Calculated properties

Within PET-OMAD-S (machine-learned potential), BiNbTe4 (Imma) is found to have a volume of 32.3 Å³ per atom.

W4SeS7 (Cm) (-3% biaxial strain in the (100) plane) was studied in PBE+D3(BJ), where its volume equals 16.9 Å³ per atom.

manganese dioxide (P4_2nm) ((001) biaxial strain, ε = -2%) was studied in PBE, where its volume equals 9.2 Å³ per atom. When unstrained MnO2 (P42/mnm) is measured, the volume is 9.26 Å³/atom (diffraction).

Within PBEsol, R8 Ge (R-3) is found to have a volume of 20.5 Å³ per atom. When Ge (Fd-3m) is measured, the volume is 22.64 Å³/atom (298 K, diffraction).

CoPtNi (P3m1) was studied in PET-OMat-S (machine-learned potential), where its volume equals 12.8 Å³ per atom.

Within PET-MAD-S 1.6 (machine-learned potential), ScInN2 (R-3m) is found to have a volume of 11.9 Å³ per atom.

ZrWMo (Imma) (+1% biaxial strain in the (001) plane) was studied in vdW-DF-C09, where its volume equals 18.2 Å³ per atom.

HfFeGe2 (Immm) was studied in PBE, where its volume equals 15.4 Å³ per atom.

Si2CGe (P3m1) (+2.4% uniaxial deformation along [11-20]) was studied in PET-OMat-S (machine-learned potential), where its volume equals 15.4 Å³ per atom.

Within PW91+U, LuYN2 (P-6m2) (at 5 GPa) is found to have a volume of 16.0 Å³ per atom.

Within PET-OMAD-S+D3(BJ) (machine-learned potential), InAlN2 (P3m1) is found to have a volume of 12.7 Å³ per atom.

SiGe2Sb4 (P2_1/m) was studied in LDA, where its volume equals 31.9 Å³ per atom.

Ga4Al2N3P3 (Cm) ((100) biaxial strain, ε = -3%) was studied in MACE-MPA-0 (machine-learned potential), where its volume equals 15.1 Å³ per atom.

Al2AsP (P3m1) (P3m1 ordered phase, 17% dissimilar pairs) was studied in PET-OMat-S (machine-learned potential), where its volume equals 22.2 Å³ per atom.

Within r2SCAN, Na2H3CO4F (P2_1/m) ((010) biaxial strain, ε = -2%) is found to have a volume of 9.3 Å³ per atom.

CrMoN2 (Cm) was studied in PBEsol, where its volume equals 8.9 Å³ per atom.

Au2CuSn3 (C2/m) ((100) biaxial strain, ε = -2.4%) was studied in BLYP, where its volume equals 24.0 Å³ per atom.

ScGaAl2O6 (R3) was studied in MACE-MPA-0 (machine-learned potential), where its volume equals 9.7 Å³ per atom.

Within PET-OMAD-S (machine-learned potential), SnBi2Te4 (I-4m2) (at 1 GPa) is found to have a volume of 33.1 Å³ per atom.

Within PET-MAD-S 1.6 (machine-learned potential), Nb8Ni2SnSi (P422) is found to have a volume of 16.9 Å³ per atom.

CoNiCu (I4mm) (+0.5% uniaxial strain along [110]) was studied in PET-OMat-S (machine-learned potential), where its volume equals 11.2 Å³ per atom.

Within MACE-MPA-0 (machine-learned potential), HgCdTe2 (P-4m2) is found to have a volume of 36.9 Å³ per atom.

Ga6P5As (Pmm2) ((100) biaxial strain, ε = +0.8%) was studied in PBEsol+D3(BJ), where its volume equals 20.7 Å³ per atom.

SiGe (Pnma) (+1% uniaxial deformation along [010]) was studied in GFN1-xTB (tight binding), where its volume equals 23.2 Å³ per atom.